{"compound": "A15 trivanadium silicide", "space_group": "Pm3̄n, no. 223", "system": "pressurized to 4 GPa", "measured": "V3Si (Pm-3n) at ambient pressure: volume 13.30 Å³/atom (diffraction)", "method": "LDA", "atomic volume [Å³ per atom]": 12.1}
{"compound": "TiNbC2", "space_group": "P4/mmm", "method": "PBE", "atomic volume [Å³ per atom]": 10.7}
{"compound": "hexagonal cadmium(II) telluride", "measured": "CdTe (F-43m): volume 34.01 Å³/atom (diffraction)", "method": "Stillinger-Weber (force field)", "atomic volume [Å³ per atom]": 34.0}
{"compound": "ZrNb₅CN₅", "space_group": "P3m1, no. 156", "method": "PBEsol", "atomic volume [Å³ per atom]": 10.7}
{"compound": "TiTa", "space_group": "Cmmm, no. 65", "system": "uniaxially strained by +2.4% along [100]", "method": "CHGNet 0.3.0 (machine-learned potential)", "atomic volume [Å³ per atom]": 17.7}
{"compound": "trimagnesium diarsenide", "space_group": "Pn3̄m, no. 224", "system": "(001) biaxial strain, ε = +2.4%", "measured": "unstrained Mg3As2 (Pn-3m): volume 22.70 Å³/atom (diffraction)", "method": "SCAN", "atomic volume [Å³ per atom]": 24.0}
{"compound": "hexagonal close-packed rhenium", "system": "(112̄0) biaxial strain, ε = +2%", "measured": "unstrained Re (P63/mmc): volume 14.71 Å³/atom (diffraction)", "method": "PBE", "atomic volume [Å³ per atom]": 15.3}
{"compound": "HfNi₂Sb", "space_group": "P6₃/mmc, no. 194", "system": "(112̄0) biaxial strain, ε = -1.5%", "method": "MACE-MPA-0 (machine-learned potential)", "atomic volume [Å³ per atom]": 15.6}